Computed values

double perovskite strontium yttrium tantalate; BLYP; V/N 14.8 A^3/atom [expt.: volume = 14.04 Å³/atom (293 K, diffraction)]
Na₆Si₃OS₈ (P2₁/c); r2SCAN meta-GGA; V/N 21.8 A^3/atom
L12 TaRh₃ (Pm-3m); r2SCAN+rVV10; V/N 14.3 A^3/atom [expt.: volume = 14.38 Å³/atom (diffraction)]
InBr (indium monobromide) (Cmcm); BEEF-vdW; V/N 37.1 A^3/atom [expt.: volume = 32.67 Å³/atom (diffraction)]
TlBiTe₂ (thallium bismuth ditelluride) (R-3m); BEEF-vdW; V/N 37.8 A^3/atom
cubic cobaltosic oxide; MS2; V/N 9.4 A^3/atom [expt.: volume = 9.43 Å³/atom (296 K, diffraction)]
LuCoC₂ (Amm2); DFT (PBEsol); V/N 11.1 A^3/atom
B1 sodium hydride; r2SCAN0; V/N 13.7 A^3/atom [expt.: volume = 14.53 Å³/atom (diffraction)]
Cs₂ZnGe₃Se₈ (P2₁2₁2₁); PBE+D3; V/N 29.7 A^3/atom [expt.: volume = 30.14 Å³/atom (293 K, diffraction)]
rocksalt potassium bromide; DFT-LDA; V/N 32.4 A^3/atom [expt.: volume = 35.94 Å³/atom (diffraction)]
orthorhombic silicon(IV) sulfide; r2SCAN+D3; V/N 24.3 A^3/atom [expt.: volume = 24.96 Å³/atom (diffraction)]
layered perovskite lanthanum dititanate (P2₁); rev-vdW-DF2; V/N 12.7 A^3/atom [expt.: volume = 12.65 Å³/atom (diffraction)]
L21 Ru₂MnGa; PET-OMat (a learned potential that was trained on PBE), at its own relaxed structure and not DFT's; V/N 13.4 A^3/atom
hexagonal Pd₂Ge; vdW-DF-cx; V/N 14.8 A^3/atom
cubic scandium sesquioxide (Ia-3); r2SCAN+D3; V/N 11.8 A^3/atom [expt.: volume = 11.92 Å³/atom (diffraction)]
CsCl-type CsBr (Pm-3m); MS2; V/N 40.4 A^3/atom
α-Cs3Sb2Cl9 (P321); vdW-DF2; V/N 35.1 A^3/atom [expt.: volume = 33.68 Å³/atom (diffraction)]
KCu3S2 (C2/m); DFT (PBEsol); V/N 17.2 A^3/atom [expt.: volume = 18.23 Å³/atom (diffraction)]
argyrodite Ag₈GeS₆; BLYP (remark: it relaxed far from the starting structure); V/N 23.1 A^3/atom [expt.: volume = 19.99 Å³/atom (diffraction)]
FeGe(OH)6 (P1); HSE06 hybrid DFT; V/N 7.6 A^3/atom
GdPt (Pnma); PET-OMATPES (a learned potential that was trained on r2SCAN), at its own relaxed structure and not DFT's; V/N 22.6 A^3/atom [expt.: volume = 22.25 Å³/atom (diffraction)]
Na₂W₂O₇ (disodium ditungstate) (Cmce); r2SCAN meta-GGA; V/N 14.3 A^3/atom [expt.: volume = 14.36 Å³/atom (diffraction)]
Bi₂Ge₃O₉ (P6₃/m); PBE0; V/N 15.4 A^3/atom [expt.: volume = 14.86 Å³/atom (diffraction)]
alpha-gallium(III) arsenate; DFT (PBEsol); V/N 13.8 A^3/atom [expt.: volume = 13.63 Å³/atom (293 K, diffraction)]